Computed values

| Compound | Symmetry | Case | Functional | Remark | Result | measured |
|---|---|---|---|---|---|---|
| Ir7Zr | Fm-3m, cubic | [110] axis strained uniaxially by +1% | r2SCAN | - | mean density of states in a window of roughly ±0.2 eV centred on E_F 0.706 states/eV per atom; strain energy E_s 2.304 meV per atom; stress along the uniaxial loading direction (positive for tension) 4.931 GPa | - |
| Ba2LaRuO6 | P-1 | - | optB88-vdW | - | largest on-site spin moment 1.863 μ_B | ordered moment 1.96 μB (powder, for Ru, neutron diffraction) |
| CdMn3O4 | Pmmm, orthorhombic | with the lattice vectors of Mg3CdO4 | r2SCAN | - | ⟨d_NN⟩ 2.145 Å; average distance from the Mn site to its 6 nearest neighbors 2.165 Å | - |
| HgBe3S4 | P-43m, cubic | - | PBEsol+D3(BJ) | - | theoretical E_g^dir 2.415 eV | - |
| ordered W0.5Mo0.5Ni | P4/mmm, tetragonal | - | HSE06 | - | mean density of states in a window of roughly ±0.2 eV centred on E_F 0.585 states/eV per atom | - |
| ZrV4S10 | P-3m1, trigonal | -3% biaxial strain parallel to (0001), zero out-of-plane strain | rev-vdW-DF2 | - | mean density of states in a window of roughly ±0.4 eV centred on E_F 0.586 states/eV per atom; near-E_F spin polarization 0.94 %; largest on-site spin moment 0.249 μ_B; strain energy E_s 16.64 meV per atom; mean biaxial stress (tension positive) -5.008 GPa | - |
| lithium orthoniobate | P2/c, monoclinic | - | PBEsol | - | volume 9.2 Å^3/atom | Li3NbO4 (C2/m): volume 9.48 Å³/atom (300 K, diffraction) |
| AgPd5Se | P4/mmm, tetragonal | - | optB88-vdW | - | mean density of states in a window of roughly ±0.2 eV centred on E_F 0.478 states/eV per atom | - |
| AgK2Rb3Sb2 | R-3m, rhombohedral | - | PET-OMAD-S (machine-learned potential) | - | bulk modulus B_0 15 GPa | - |
| ZrNiGeAs | P4/nmm, tetragonal | external pressure of 8 GPa | PBEsol+DMFT | - | largest local d moment surviving at long times in the paramagnet 0.133 μ_B; maximum equal-time d-shell moment 0.969 μ_B; quasiparticle mass enhancement factor m*/m_b 1.228 | - |
| SnAlBa2P | P2_1/m, monoclinic | - | PBEsol | - | volume 33.7 Å^3/atom | - |
| Zn3Ag5 | P2/m, monoclinic | - | N12 | - | volume 16.0 Å^3/atom | - |
| MnSrSi | P4/nmm, tetragonal | - | PBEsol | - | total magnetic moment per atom 0.68 Bohr magnetons per atom | - |
| Cu3Pd5 | I4mm, tetragonal | with the lattice vectors of Ag5Cu3 | PET-MAD-S 1.6 (machine-learned potential) | - | VRH shear modulus G 36.78 GPa; Hill Young's modulus E_H 97.42 GPa; elastic constant C11 132.9 GPa; elastic constant C12 68.61 GPa; elastic constant C13 77.98 GPa; elastic constant C33 117.0 GPa | - |
| Fe14CoCd | Cmmm | - | r2SCAN | - | total magnetic moment per atom 2.45 Bohr magnetons per atom | - |
| CaCs2ClI3 | Immm, orthorhombic | - | PBEsol | - | bulk modulus B_0 15 GPa | - |
| Ba2In2O5 | Ima2 | -1% biaxial strain in the (001) plane | r2SCAN | - | theoretical E_g^dir 1.449 eV | Ba2In2O5 (Ima2): optical gap 2.94 eV (at an unstated temperature, by diffuse reflectance spectroscopy, on a polycrystal) |
| Cd4ZnSe3STe | C2 | Imm2 order with 20% unlike pairs | optPBE-vdW | doubtful: it includes the strain energy of another functional's geometry | ΔE relative to the Imm2 ordered structure (40% unlike pairs) 1.234 meV per atom | - |
| krypton | Im-3m, cubic | - | HSE06+BSE | - | E_B of the lowest-lying direct exciton 2.042 eV; E_X (lowest bright state) 6.600 eV; refractive index at 589 nm including excitonic effects 1.471 | Kr (solid, Fm-3m): exciton binding energy 1.5 eV (single crystal, n=1 Frenkel exciton), refractive index 1.346 (at 546.1 nm, solid at the triple point) |
| HgAsSb | P3m1, trigonal | biaxially strained by -1% in the (0001) plane | r2SCAN | - | volume 27.1 Å^3/atom | - |
| Li2HgSiSSe3 | Cm | - | evGW@r²SCAN | - | theoretical VBM–CBM gap 2.99 eV | - |
| silicon | I4/mmm, tetragonal | - | PET-MAD-S 1.6 (machine-learned potential) | - | volume 14.0 Å^3/atom | Si (Fd-3m): volume 20.02 Å³/atom (diffraction) |
| α-tin | - | [001]–[110] shear strain: +1.5% | r2SCAN | - | mean density of states in a window of roughly ±0.2 eV centred on E_F 0.033 states/eV per atom; strain energy E_s 0.765 meV per atom; shear component of the stress tensor 0.462 GPa | - |
| V4C2InSn | P-6m2, hexagonal | - | PBEsol | - | theoretical VBM–CBM gap 0.00 eV | - |
| InHgBr4 | P-1, triclinic | - | MACE-MPA-0+D3(BJ) (machine-learned potential) | - | VRH shear modulus G 5.00 GPa; Hill Young's modulus E_H 12.88 GPa; Voigt-Reuss-Hill Poisson ratio ν_VRH 0.288 | - |
| SnHgSeTe | R3m, rhombohedral | - | PET-OMat-S (machine-learned potential) | doubtful: it includes the strain energy of another functional's geometry | formation energy from the elements -0.18 eV per atom | - |
| LiNi2 | Imma | - | r2SCAN | - | formation energy from the elements 0.07 eV per atom | - |
| LiHg2AlSe4 | I-42m | - | PET-OMat-S (machine-learned potential) | - | elastic constant C44 23.34 GPa; Voigt-Reuss-Hill Poisson ratio ν_VRH 0.315; polycrystalline longitudinal elastic wave velocity v_l 3.204 km/s; v_t (polycrystal) 1.664 km/s; Debye temperature derived from elastic moduli 184.6 K | - |
| ordered AlSeBr0.25Cl0.25I0.5 | P1, triclinic | with the lattice vectors of Al4Te4BrClI2 | vdW-DF2 | - | theoretical VBM–CBM gap 1.64 eV | - |
| FeNi | R-3m, rhombohedral | - | LDA | - | mean density of states in a window of roughly ±0.2 eV centred on E_F 1.058 states/eV per atom; average v_F 3.141 10⁵ m/s; near-E_F spin polarization -38.60 %; largest on-site spin moment 2.333 μ_B | Fe0.5Ni0.5 (alloy, Fm-3m): ordered moment 2.6 μB (for Fe, neutron diffraction and magnetometry) |
| ordered TaGa0.75Al0.25 | Pmm2, orthorhombic | - | r2SCAN | - | theoretical VBM–CBM gap 0.00 eV | - |
| ordered YAs0.5Sb0.5 | P-3m1, trigonal | - | PBEsol | - | formation energy from the elements -1.31 eV per atom | - |